Computed values

C1 Hf1 Si1 Ta1 (R3m), +2.4% biaxial strain in the (0001) plane by PBE -> lattice constant a 3.284 Å, lattice parameter c 19.42 Å, crystallographic density Dx 10.98 g cm⁻³, mean nearest-neighbour distance 2.361 Å, minimum first-shell coordination distance d_min of C 2.225 Å, maximum distance from C to its first-shell neighbors 2.281 Å
theta-Al₂Cu by r2SCAN -> V/N 14.4 A^3/atom [measured: volume 14.96 Å³/atom (diffraction)]
quartz (SiO₂) (P3₂21), -0.5% biaxial strain in the (0001) plane by PBE -> E_strained − E_unstrained 0.185 meV atom⁻¹, mean in-plane stress (negative in compression) -0.470 GPa
Mg1 O2 Zn1 (R3̄m), -1.5% biaxial strain in the (0001) plane, other dimensions held by PBE+D3(BJ) -> calculated electronic band gap 2.80 eV [measured: Mg0.5Zn0.5O (alloy): band gap 4.5 eV (film, metastable solid solution)]
Si3 Sn2 (Imm2) by PBE -> Hill-averaged shear modulus GH 37.27 GPa, aggregate Young's modulus Y (VRH) 92.67 GPa
Ga1 In3 S2 Se2 (P3m1), +3% biaxial strain in the (0001) plane by PBE+D3(BJ) -> lattice constant a 3.990 Å, lattice parameter c 15.94 Å, crystallographic density Dx 4.806 g cm⁻³, mean nearest-neighbour distance 2.578 Å, minimum first-shell coordination distance d_min of Ga 2.476 Å, maximum distance from Ga to its first-shell neighbors 2.625 Å
Ba2 O6 Sn1 Ti1 (P4/mmm), +1.5% uniaxial strain along [110] by LAK (remark: doubtful) -> CBM effective mass 0.79 m_e
cubic Ag2O (Pn-3m), -1% biaxial strain in the (001) plane by HSE06 -> calculated minimum vertical band gap 1.211 eV [measured: unstrained Ag2O (Pn-3m): band gap 1.2 eV (300 K)]